DFT results

compound  space group  experiment  method  result
Hg3CdSe4  Pmn21  -  r2SCAN+rVV10  elongation of the equilibrium shape 1.41; flatness of the equilibrium shape 1.12; share of the equilibrium shape on its main form of face 38 %; mean surface energy of the equilibrium shape 0.32 J/m²; formation energy of a 5 nm particle -0.271 eV per atom; sphericity of the equilibrium shape 0.92
PdCu  R-3m  PdCu (Pm-3m): formation enthalpy = -25.3 kJ/mol  r2SCAN  formation energy -0.04 eV/atom
BaCuScS3  Cmcm  -  r2SCAN  binding energy of a hydrogen-like donor 46.8 meV; orbital radius of a hydrogen-like donor 8.9 Å; static permittivity that screens a point charge 17.3
SrAcMgAsO6  P42/mmc  -  r2SCAN  volume 11.8 Å³/atom